Calculated properties

- EtOH adsorbed on Ir(111), with a quarter layer of O in fcc hollows (2×2), coverage 0.98 per nm², intact: vdW-DF2 minimum O-Ir distance between adsorbate O and surface Ir 2.40 Å
- InGaZnO4 in a low-density amorphous state at 5.24 g/cm³, O atom (bonded to 2 Ga and 1 Zn; 3.75 Å from the defect) at interstitial H (charge -1; as H on metal; nearest metals In at 1.7 Å, Ga at 3.1 Å, Ga at 3.5 Å, Zn at 3.7 Å and Ga at 3.7 Å): DFT (r2SCAN) (remark: such values missed their lab check; a learned potential made the glass; usually not the lowest form at this charge; the sign means little, as η is near 1) ¹⁷O NMR quadrupolar coupling parameter C_Q 5.08 MHz, quadrupolar asymmetry parameter ηQ 0.97
- wurtzite ZnO with Mg on 33.3% of the cation sites, (0001) film at -3% biaxial strain, one quasi-random Zn32Mg16O48 cell, single domain: r2SCAN+rVV10 (remark: this method missed its lab check) out-of-plane d33,f of a substrate-clamped film 3.89 pm/V
- a free-standing (011) film of 8 cation layers cut from polar orthorhombic (Pca21) ZrO2, polar axis c, with 1 × (O replaced by NH) on each face per 38 Å² cell, faces named by its polarization as cut: r2SCAN+rVV10 (remark: not checked against measurements; the film left that phase as it relaxed, and what it became depends on the search) average nearest-neighbour bond length in cation plane 1 starting from the polarisation's positive face 2.128 Å, average nearest-neighbour bond length in cation plane 2 starting from the polarisation's positive face 2.152 Å, average nearest-neighbour bond length in cation plane 3 starting from the polarisation's positive face 2.126 Å, average nearest-neighbour bond length in cation plane 4 starting from the polarisation's positive face 2.132 Å, average nearest-neighbour bond length in cation plane 5 starting from the polarisation's positive face 2.132 Å, average nearest-neighbour bond length in cation plane 6 starting from the polarisation's positive face 2.126 Å
- gaseous BaH, name: barium monohydride: ωB97X-D3(BJ) Ba partial atomic charge (Hirshfeld) 0.37 e, H partial atomic charge (Hirshfeld) -0.37 e, Hirshfeld spin on Ba 0.98, Hirshfeld spin on H 0.02
- monoclinic HfO2 (P21/c), interstitial B, net spin 0 μB at charge -1 and 1 μB at charge -2: DFT (r2SCAN) (remark: one charge is never the lowest (negative U); the host also self-traps holes; such energies were too low in their lab check) Eem for hole capture at q = -2 (vertical, if radiative) 2.85 eV
- sapphire (Al2O3), zirconium incorporated on the aluminum sublattice, charge +1, no free-carrier scattering, 1e20 defects/cm³, averaged over directions: PBEsol (partly with r2SCAN force constants) + T-matrix and Boltzmann transport (remark: the same calculation in r2SCAN missed its lab check on dopants that give free carriers; the defect's scattering is probably a little low) κL (300 K, boundary MFP 20 nm) 10.6 W/(m K), κL (300 K, boundary MFP 100 nm) 16.0 W/(m K), κL (300 K, boundary MFP 1000 nm) 22.4 W/(m K)
- bare Mo(110), C atom (bonded to 3 H and Si; one of 4 alike) of intact adsorbed SiMe3(NHSiMe3), coverage 0.89 per nm²: r2SCAN on r2SCAN+rVV10 geometries (remark: the hole is probably overscreened in this small cell; a charge-transfer final state, so the main line may lie higher) q_Bader(C) with the core hole (hole charge included) -1.41 e, adsorbate Bader electron gain in the core-hole state (overstates charge transfer) 0.50
- gas-phase dissociative ionization e⁻ + IrMe(CO)2 → Ir(CO)2 + CH3⁺ + 2 e⁻: r2SCAN-D4//ωB97X-D3(BJ) (remark: not checked against measurements) thermochemical reaction threshold ΔE(0 K) 12.53 eV
- F on O's site in amorphous In-Ga oxide (In:Ga = 1:1), at an O site originally bonded to Ga at 1.84 Å, Ga at 1.85 Å, In at 2.18 Å: HISS (remark: a learned potential made the glass; not checked against measurements; one site in one model) Ec − ε(1+/1-) -0.72 eV
- HNEtMe adsorbed on amorphous SiO2 with 4.1 OH per nm², coverage 0.69 per nm², reacted: C3H10N (with H from the surface, unbound): HSE06-D3//r2SCAN+rVV10 (remark: the same calculation in r2SCAN+rVV10 missed its lab check; one small patch, and a learned potential made the glass; the surface is metastable, as it has a lower form; other products may be lower) reactive adsorption energy from the gas (negative if exothermic) -1.18 eV
- gaseous bismuth trichloride (BiCl3), Cl atom (bonded to Bi; one of 3 alike), isolated molecule: r2SCAN ΔSCF on r2SCAN+rVV10 geometries (remark: its lab check passed, but lacked some of these elements) Cl 2p3/2 BE (vs. E_vac, one-point calibration to experiment) 205.37 eV, Cl 2p3/2 binding energy shift relative to Cl bonded to H in gas-phase HCl -2.02 eV, Cl 2p3/2 BE shift, initial-state part (reference: Cl bonded to H in gas-phase HCl) -0.30 eV, final-state relaxation contribution to the Cl 2p3/2 chemical shift from chlorine bonded to hydrogen in the free HCl molecule -1.72 eV
- AlN(10-10), with one NH2 on each top Al and one H on each top N, band of the wag of NH2 bonded to Al (mixed with the torsion of NH2 bonded to Al; 5 modes per cell) at the reacting site before the step N-H* + HfCl4 → N-HfCl3* + HCl, 0.9 nm² cell: DFT (PBEsol) (remark: less sure, as it couples to atoms that were held) mean harmonic wavenumber weighted by IR intensity 622 cm^-1
- MoO(NH2)Cl* decomposition to MoO(NH)Cl* + H* over Mo/N-terminated β-Mo2N(001): optB88-vdW//rev-vdW-DF2 (remark: this method puts whole depositions too far uphill) reaction energy for separately adsorbed reactants and products 0.22 eV
- rhombohedral BaTiO3 (R3m, No. 160), indium incorporated on the barium sublattice, in the growth that favours it most, with chemical potentials relative to the elements of -0.02 eV for In and -3.82 eV for Ba: r2SCAN with HSE06 band edges (remark: not checked against measurements) energy of formation for net charge +1 with the electron chemical potential at the VBM -0.90 eV, energy of formation for net charge 0 with the electron chemical potential at the VBM 1.71 eV, energy of formation for net charge -1 with the electron chemical potential at the VBM 4.57 eV, ΔHf (EF = E_VBM + Eg/2) 1.08 eV
- IrSi (Pnma, No. 62), (110) slab, outer planes as cut: Ir2/Si/Si/Ir2 at depths of 0.0/0.5/0.9/1.4 Å, axes: 5.6 × 3.3 × 6.3 Å: r2SCAN+rVV10//rev-vdW-DF2 (remark: not checked against measurements) electron work function 4.9 eV; vs measured: IrSi (Pnma): work function = 5.08 eV (photoemission in UHV)
- SiH3SiH* dissociation to SiH3* + SiH* over the Ru/Si-terminated CsCl-type RuSi(110) slab: r2SCAN+rVV10//rev-vdW-DF2 (remark: not checked against measurements; a bond is so stretched that an adsorbate may be little more than its pieces) reaction energy for separately adsorbed reactants and products 0.17 eV
- elementary step CHCHCHCHCHC* → CHCHCH* + CHCHC* on TiN(100) with mixed N/Ti termination: harmonic transition-state theory on RPBE//rev-vdW-DF2 (remark: the saddle has no imaginary mode on a rigid slab) lg(k_fwd/s⁻¹) at 200 °C -9.5, lg(k_fwd/s⁻¹) at 300 °C -5.7, lg(k_fwd/s⁻¹) at 400 °C -3.0, log₁₀(k_−1/s⁻¹), reverse step, per site with θ = 1 for each reacting adsorbate, T = 300 °C 3.4
- Ru (P63/mmc), W on Ru's site at the I1 stacking fault on (0001): DFT (r2SCAN) Bader charge of W at the site nearest the fault plane 0.87 e, nearest-neighbour distance of W at the site closest to the fault plane 2.681 Å, net atomic charge of W from Bader analysis, far from the fault 0.91 e, W nearest-neighbour distance far from the fault plane 2.647 Å, relaxation volume Ω_rel in the bulk-like region distant from the fault 2.3 Å3
- Si3Ge (space group P-4m2) in which As replaces 1.56% of the Ge atoms (1.9×10²⁰ cm⁻³), ordered alloy, periodic array of neutral dopants, at the undoped r2SCAN lattice, no spin-orbit coupling: LAK on r2SCAN geometries (remark: the same calculation in HSE06 missed its lab check) m*e,opt of the undoped host in the RBA at matched carrier density 0.443 m₀, unscreened plasma frequency ħω_p (rigid-band model of the undoped host, same electron density) 0.766 eV
- HCOOH_ads on nickel (111): r2SCAN+rVV10//rev-vdW-DF2 (remark: the same calculation in rev-vdW-DF2 missed its lab check on binding energies) Gibbs adsorption energy within the harmonic approximation at 200 °C and 10 Pa 0.35 eV, Gibbs adsorption energy within the harmonic approximation at 300 °C and 10 Pa 0.59 eV, Gibbs adsorption energy within the harmonic approximation at 400 °C and 10 Pa 0.83 eV
- amorphous indium-zinc oxide (1:3 In:Zn), Zn atom (neighbours O at 1.91, 1.94 and 2.05 Å; nearest metal Zn at 2.74 Å; 3.91 Å from the defect) at interstitial H (charge +1; as a hydroxyl; nearest metals Zn at 2.3 Å, Zn at 2.4 Å, Zn at 2.5 Å, Zn at 2.6 Å and Zn at 2.7 Å): DFT (r2SCAN) (remark: not checked against measurements; a learned potential made the glass; without the cell's charged background, about 0.2 eV higher per unit of positive charge; with the core hole its sign may differ) initial-state Zn 1s binding energy relative to the average for zinc in the defect-free film 1.04 eV, change in the atom's initial-state Zn 1s binding energy on introducing the defect 0.45 eV
- amorphous multicomponent oxide with In, Ga and Zn cations in a mole ratio of 3:1:1, O atom (neighbours In at 2.10 Å (which has 4 O), In at 2.24 Å (6 O), In at 2.42 Å (6 O), In at 2.50 Å (6 O); 3.35 Å from the defect) at an O vacancy (charge +1; the missing O was bonded to 4 In; nearest metals In at 2.1 Å, In at 2.2 Å, In at 2.6 Å, In at 2.6 Å and In at 3.7 Å): DFT (r2SCAN) (remark: not checked against measurements; a learned potential made the glass; it may ionize in a larger cell; this form is never the stable one in HSE06) isotropic ¹⁷O hyperfine constant a_iso -38.6 MHz, ¹⁷O HFC tensor principal value of least magnitude -29.2 MHz, ¹⁷O hyperfine coupling Ayy (intermediate-magnitude principal value) -29.3 MHz, largest-magnitude ¹⁷O A-tensor principal component -57.1 MHz
- N2O adsorbate on OH/NH-terminated β-Si3N4(0001) (6.0 OH nm⁻², 6.0 NH nm⁻²), coverage 0.67 per nm², intact: r2SCAN+rVV10 (remark: the surface is metastable, as it has a lower form) Q_Bader(adsorbate), net -0.01 e, vacuum energy level shift on adsorption -0.05 eV
- amorphous Ta2O5 with 4.7×10¹⁴ OH/cm², reaction MoCl5 → MoCl4* + Cl* at a full inhibitor layer of acetic acid (bound by AcOH + OH* → C2H3O2* + H2O; 3.9 per nm²), less one molecule per cell,, 1.27 nm² cell: r2SCAN+rVV10 (remark: not checked against measurements; one patch of a glass that a learned potential made; the slab has a lower form) apparent activation energy relative to the separated reactants -0.77 eV, reaction barrier from the adsorbed state 0.95 eV
- Si(100)-(2×1), with one H on each dimer atom, Ru atom (in C5H5Ru; bonded to 5 C, and to 3 Si of the surface) of the adsorbed product of the step Si-H* + RuCp2 → Si-Ru(C5H5)* + CpH, coverage 0.85 per nm²: HSE06 ΔSCF on r2SCAN+rVV10 geometries (remark: not checked against measurements; the product may have lower forms; less sure, as electrons probably drifted into a level that the hole pulls down; less sure for a transition metal in a compound) core-level Ru 3d5/2 binding-energy shift (relative to Ru bonded to 10 C in gaseous RuCp2) -0.92 eV
- Si at the Σ5 (210)[001] symmetric tilt grain boundary of Cu (fcc), substituting for Cu, 1.17 solute atoms per nm²: PBEsol + Landauer transport (remark: the same calculation in r2SCAN missed its lab check on pure metals' clean boundaries; may not be converged) additional specific resistance due to the solute 0.043 fΩ m², specific resistance 0.182 fΩ m², electron reflection coefficient R (mean) 17.5 %, area-normalised Landauer conductance, G/A 0.9571 ×10¹⁵ S/m²
- aqueous-phase Si–C scission by HF2⁻ in the Si(OH)3-CH2SiH3 cluster model of SiC or SiCO, 4 further explicit waters, etchant at 1 mol/L, associative path: ωB97M-V/SMD//B3LYP-D4 (remark: this method missed its lab check) activation free energy at 25 °C (largest rise from the reactants or any earlier minimum) 142.9 kJ mol⁻¹, log10 of the pseudo-first-order Eyring rate constant per bond in s⁻¹ at 25 °C and 1 mol/L etchant -12.2, log10 of the bimolecular Eyring rate constant per bond (L mol⁻¹ s⁻¹, 25 °C, dilute limit) -12.2
- gas-phase reaction Zn(acac)2(NH3) → Zn(acac)2 + NH3, acac: acetylacetonato: PBE0-D3(BJ) (remark: not checked against measurements) reaction enthalpy for bond cleavage at 298 K 31.6 kJ mol⁻¹, entropy of reaction at 298 K and 1 bar 108 J/(mol K)
- otherwise H-covered Si(110), reaction SiH3CH3(g) → SiH2CH3* + H* (dissociative adsorption) at two bonded surface atoms (bare Ge and bare Ge), 1.25 nm² cell: r2SCAN+rVV10 (remark: this method missed its lab check on barriers) energy barrier measured from the adsorbed state 0.68 eV, TS energy vs. separated reactants 0.25 eV, activation energy of the reverse reaction 2.04 eV, overall activation energy, largest rise from any state to a later one 0.68 eV
- TiSi2 (Fddd, No. 70), C54 structure, axes b < a < c, in tension along [011], other stresses relaxed: DFT (r2SCAN) E (small strain) 348 GPa
- Pd2As (Cmc2_1, No. 36), r2SCAN structure, axes a < c < b: r2SCAN with spin–orbit coupling ρ₀λ product along a (constant mean free path approximation) 25.5 ×10⁻¹⁶ Ω m², (ρ₀λ)_b, constant mean free path 25.1 ×10⁻¹⁶ Ω m², ρ₀λ product along c (constant mean free path approximation) 26.8 ×10⁻¹⁶ Ω m², ρ×λ figure of merit (constant mean free path, from the isotropic average of the conductivity tensor) 25.8 ×10⁻¹⁶ Ω m²